| formula | space group | system | method | remark | result | expt. |
|---|---|---|---|---|---|---|
| tetragonal Al2SSe2 | I41md, No. 109 | Sb_S, 1 in 6 | DFT (LDA) | doubtful: it includes the strain energy of another functional's geometry | substitution energy 2.73 eV | - |
| tetragonal ordered Mg0.75Cd0.25Te | P-4m2, No. 115 | Sb_Te (next to 2 Cd and 2 Mg), 1 in 16 | hybrid DFT (HSE06) | doubtful | theoretical maximum bandgap in the neighbourhood of the Fermi energy 1.742 eV; net spin magnetic moment per cell 1 μ_B; highest spin magnetic moment among all atomic sites 0.410 μ_B | Mg0.75Cd0.25Te (alloy, F-43m): band gap = 2.8 eV (film) |
| tetragonal BaSr2PbO5 | P-42m, No. 111 | - | hybrid DFT (HSE06) | doubtful: the cell and its end members may not have kept one structure | energy of mixing ΔE_mix (reference states: Ba3PbO5 and Sr3PbO5, both in space group P-43m) 5.361 meV/atom | - |
| tetragonal SrRh2Ga2 | P4/nmm, No. 129 | (100)-oriented surface, 6.5 Å film | DFT (r2SCAN) | - | surface energy 1.23 J/m^2 | - |
| tetragonal FePt4Ni3 | I4/mmm, No. 139 | (100)-oriented surface, 9.5 Å film | HSEsol | doubtful: it includes the strain energy of another functional's geometry | surface energy 2.29 J/m^2 | - |
| trigonal ScAu2AgGa2 | P-3m1, No. 164 | (11-20)-oriented surface, 4.4 Å film | r²SCAN+SOC | doubtful: it includes the strain energy of another functional's geometry | surface energy 1.05 J/m^2 | - |
| tetragonal Y8Ge5Te | I-4, No. 82 | neutral C_i, 28-atom cell | DFT (r2SCAN) | - | N(E) within ~0.4 eV of E_F 0.477 states/eV per atom | - |
| Ti2NAs | R3m | (11-20) surface, 6.3 Å film | hybrid DFT (HSE06) | doubtful: it includes the strain energy of another functional's geometry | surface energy 1.89 J/m^2 | - |
| tetragonal CoPdP | P4/nmm, No. 129 | (100)-oriented surface, 3.6 Å film | DFT (LDA) | doubtful: it includes the strain energy of another functional's geometry | surface energy 2.04 J/m^2 | - |
| orthorhombic Mo3GeSi5 | Imm2, No. 44 | - | v2-sregTM | - | theoretical E_g 0.00 eV | - |
| orthorhombic La2Cu2O5 | Pbam, No. 55 | As_Cu, 1 in 8 | DFT (r2SCAN) | - | substitution energy -0.19 eV | - |
| rhombohedral Ba2BiI | R-3m, No. 166 | - | WC | doubtful: it includes the strain energy of another functional's geometry | formation energy per atom -1.40 eV per atom | - |
| tetragonal Ag5Al2 | I4/mmm, No. 139 | (110)-oriented surface, 10.8 Å film | HSEsol | doubtful: it includes the strain energy of another functional's geometry | surface energy 1.09 J/m^2 | - |
| TiCo2Al | Imm2 | (100) surface, 7.7 Å film | DFT (PBEsol) | - | net spin moment 0.15 μB per atom | - |
| CuGeSiP3 | Cm | (010) surface, 7.5 Å film | BEEF-vdW | doubtful: the gap is so narrow that the bands may be crossed or inverted | theoretical smallest direct gap 0.182 eV | - |
| monoclinic MgCd2ZnTe4 | Cm, No. 8 | - | hybrid DFT (HSE06) | - | theoretical E_g 1.86 eV | - |
| Ca3TlN | Pm-3m | - | MVS | - | N(E) within ~0.4 eV of E_F 0.585 states/eV per atom | - |
| SrAuAs | P-6m2 | (11-20) surface, 11.0 Å film | HSE12s | doubtful: this k-mesh is coarse for a metal | work function Φ 3.69 eV | - |
| orthorhombic PtCu | Pmc21, No. 26 | - | CHGNet 0.3.0 (machine-learned potential) | - | atomic volume 13.9 Å³ per atom | - |
| TaTi2SiC4 | P3m1 | (11-20) surface, 4.9 Å film | MACE-MPA-0 (machine-learned potential) | - | surface energy 1.91 J/m^2 | - |
| orthorhombic Nb3W3Mo2 | Immm, No. 71 | (100)-oriented surface, 9.0 Å film | optPBE-vdW | - | work function Φ 4.68 eV | - |
| triclinic Ge4Te3SSe4 | P1, No. 1 | - | PBEsol+D3(BJ) | doubtful: it includes the strain energy of another functional's geometry | energy of mixing ΔE_mix (reference states: GeSSe and GeTeSe, both in space group P21/c) 4.927 meV/atom | - |
| monoclinic VNbO4 | C2/m, No. 12 | (001)-oriented surface, 6.2 Å film | DFT (PBEsol) | - | work function Φ 3.72 eV | - |
| trigonal TaSnS3Se | P3m1, No. 156 | Pb_Sn, 1 in 4 | r²SCAN+rVV10 | - | N(E) within ~0.4 eV of E_F 0.308 states/eV per atom | - |